formula & space group & system & theory & remark & result & experimental value \\
\hline
Sn4Se7S & R3m & - & MACE-MPA-0 (machine-learned potential) & - & formation energy per atom -0.4 eV per atom & - \\
Ga6InP7 & I-4m2 & - & GFN1-xTB (tight binding) & - & Hill-averaged shear modulus G_H 37.71 GPa; E_Hill 96.13 GPa; C11 127.0 GPa; C12 31.78 GPa; C13 53.73 GPa; C33 107.0 GPa & - \\
Ga2MgSrZn & I-4m2 & under 2 GPa & PET-OMat-S (machine-learned potential) & - & atomic volume 22 A^3/atom & - \\
AlPS2Te2 & P1 & - & DFT-r2SCAN & - & atomic volume 29 A^3/atom & - \\
Cd3HgP4Sb4 & R3m & - & DFT-r2SCAN & - & atomic volume 24 A^3/atom & - \\
SrCu2SiSe4 & I-42m & - & DFT-r2SCAN & - & orientationally averaged effective hole mass (harmonic average) 0.601 m_0 & - \\
CaAgAs & I4/mmm & - & optB86b-vdW & - & formation energy per atom -0.7 eV per atom & - \\
Ag2GeSTe2 & Cmc21 & under 2 GPa & DFT-PBEsol & - & wavenumber of the lowest-lying optical phonon at the Brillouin zone centre (negative if imaginary) 20.65 cm⁻¹ & - \\
BiIn2Pt4SbTi4 & I-4 & uniaxially strained by +3% along [110] & DFT-r2SCAN & - & wavenumber of the lowest-lying optical phonon at the Brillouin zone centre (negative if imaginary) 71.17 cm⁻¹ & - \\
Al3PSb2 & I-4m2 & -0.5% biaxial strain in the (110) plane & DFT-r2SCAN & - & perpendicular strain ε_⊥ along the (110) normal 0.468 % & - \\
Hg2ZnSeTe2 & Imm2 & -3.6% uniaxial strain along [100] & r2SCAN+D3(BJ)+SOC & - & atomic volume 30 A^3/atom & - \\
GeSi3Sn2 & I-4m2 & - & DFT-r2SCAN & - & atomic volume 25 A^3/atom & - \\
Ag2CuSc & P4mm & - & SevenNet-0 (machine-learned potential) & - & C44 21.00 GPa; VRH Poisson's ratio 0.407 & - \\
CO3Sr & R3m & uniaxially strained by -1% along [1-100] & DFT-HSE06 & - & atomic volume 13 A^3/atom & unstrained CO3Sr (Pnma): volume = 12.95 Å³/atom (diffraction) \\
Cd5S3SeTe2Zn & Cm & under biaxial strain of -3% in the (010) plane & DFT-PBEsol & - & E_strained − E_unstrained 11.19 meV per atom; average of the two in-plane principal stresses (tension taken as positive) -2.082 GPa & - \\
AlMn2Si & P4/mmm & - & DFT-r2SCAN & doubtful: the cells may be in different spin or electronic states, so their differences needn't come from the stated change & total magnetic moment per atom 0.7 μ_B/atom & - \\
AsP5 & Cm & - & HSE06+D3(BJ) & - & theoretical E_g^dir 0.741 eV & - \\
D022 Pt3V & - & uniaxially strained by +0.75% along [110] & WC & - & average DOS within approximately ±0.2 eV of the Fermi level 0.945 states/eV per atom; average electron speed at the Fermi level 3.025 10⁵ m/s; spin polarisation near the Fermi level 29.67 %; maximum local spin moment 0.570 Bohr magnetons & unstrained Pt3V (phase not stated): ordered moment = 1 μB (for V, 1.7 K, atomically ordered) \\
face-centered cubic Pt & - & - & DFT-PBEsol & - & average DOS within approximately ±0.4 eV of the Fermi level 1.511 states/eV per atom; directionally averaged bare plasma frequency 8.881 eV; bulk resistivity × MFP, directional mean 3.457 10⁻¹⁶ Ω m² & plasma energy = 6.6 eV (300 K, infrared Drude fit) \\
K2SiH6 & Fm-3m & - & DFT-PBEsol & - & atomic volume 12 A^3/atom & - \\
Au2Ba2Sn & Immm & under biaxial strain of +1.5% in the (100) plane & DFT-HSE06 & - & theoretical band gap 0.0 eV & - \\
Cu3InZr4 & P4/mmm & - & DFT-PBEsol & - & wavenumber of the lowest-lying optical phonon at the Brillouin zone centre (negative if imaginary) 79.35 cm⁻¹ & - \\
ClNaO2 & C2/c & +1% axial strain along [001] at fixed cross-section & DFT-PBEsol & - & E_strained − E_unstrained 0.283 meV per atom; uniaxial stress (+ tensile, − compressive) 0.597 GPa & - \\
AsIn3P2 & Imm2 & - & DFT-PBEsol & without LO-TO splitting & highest Γ-point phonon frequency 322 cm⁻¹ & - \\
β-V2O5 & P21/m & -2.4% biaxial strain in the (001) plane & rVV10 & without LO-TO splitting & highest Γ-point phonon frequency 1051 cm⁻¹ & unstrained V2O5 (P21/m): highest zone-centre phonon = 1017 cm⁻¹ (powder, Raman spectroscopy) \\
Cu2FeSe4Si & Fmm2 & - & DFT-HSE06 & doubtful: it includes the strain energy of another functional's geometry & formation energy per atom -0.5 eV per atom & - \\
CdHg2S3 & P1 & - & HSE06+D3(BJ) & - & highest zone-center phonon frequency of the computed cell 352.9 cm⁻¹ & - \\
HfNb3Si2C6 & P3m1 & on the lattice of HfTi3Si2C6 & MACE-MPA-0 (machine-learned potential) & without LO-TO splitting & highest Γ-point phonon frequency 626 cm⁻¹ & - \\
HfNi2Si2 & I4/mmm & - & BLYP & - & formation energy per atom -0.6 eV per atom & - \\
B6GaHf2 & P6/mmm & - & DFT-r2SCAN & - & room-temperature resistivity 16 micro-ohm cm & - \\
MgBeZn2Se4 & R3m & - & DFT-PBEsol & - & Debye temperature (elastic) 282.9 K & - \\
Au2Mg6Pd & P-3m1 & - & DFT-r2SCAN & - & average DOS within approximately ±0.2 eV of the Fermi level 0.285 states/eV per atom & - \\